[r²SCAN] intermetallic CsKBi₃ (Fmmm): near-Fermi-level density of states (DOS, window half-width ≈ 0.2 eV) = 0.215 states/eV per atom
[vdW-DF-C09] Zn₄Mg₂SeTe₅ (P3m1): E_form = -0.49 eV atom⁻¹
[HSE06] cesium ytterbium selenide (CsYbSe₂) (P6₃/mmc): cell volume per atom = 31.3 A^3/atom; vs measured: volume 30.84 Å³/atom (153 K, diffraction)
[HSE06] rubidium erbium sulfide (RbErS₂) (R-3m): net magnetic moment μ = 0.75 Bohr magnetons per atom
[TASK] layered lithium niobite, uniaxial strain ∥ [11-20]: -1.2%: directional harmonic mean hole mass ⟨1/m_h*⟩⁻¹ = 0.655 m₀
[PBEsol] intermetallic Hf₁₀PdPt (C2/m), in the unit cell of Ti₁₀PdPt: bulk elastic modulus = 272 GPa
[MACE-MPA-0 (machine-learned potential)] intermetallic AgCu₄NiSn₂ (Pmm2), uniaxial strain ∥ [010]: -3%: elastic strain energy = 3.526 meV per atom, uniaxial normal stress (compression negative) = -2.705 GPa
[r²SCAN] ordered Hg₀.₅Zn₀.₅S (P6₃mc): bulk elastic modulus = 66 GPa
[PBEsol] Sn₄HgS₂Te₃ (I4/mmm): cell volume per atom = 27.9 A^3/atom
[GAM] HgPb₃Se₂Te₂ (Amm2): onset energy of strong light absorption (abs. coeff. 10/μm) = 1.321 eV, power reflection coefficient at 589 nm = 53.51 %, n(589 nm) = 4.923, extinction coefficient k at 589 nm = 2.697, n(193 nm) = 1.163, extinction coefficient k at 193 nm = 1.647
[PBEsol+U+SOC] silver uranium fluoride (Ag₂UF₈) (I4/mmm) (remark: doubtful): m_e* = 8.80 m₀
[SevenNet-l3i5+D3(BJ) (machine-learned potential)] Hf2SnS4Se2 (P3m1): lowest optical phonon frequency at Γ (imaginary shown as negative) = 21.51 1/cm
[rVV10] SnZrSSe₃ (Cm), +0.8% biaxial strain parallel to (100): cell volume per atom = 26.3 A^3/atom
[HSE06] intermetallic Rh₆PdCu (C2/m), C2/m-type order, 83% pairs of dissimilar atoms (remark: doubtful: it includes the strain energy of another functional's geometry): E_form = 0.06 eV atom⁻¹
[MACE-MPA-0 (machine-learned potential)] indium cobalt sulfide (InCoS₂) (R-3m): E_form = -0.29 eV atom⁻¹
[AM05] intermetallic FeCo₂Ni₉ (P4/mmm), at a pressure of 4 GPa: net magnetic moment μ = 0.95 Bohr magnetons per atom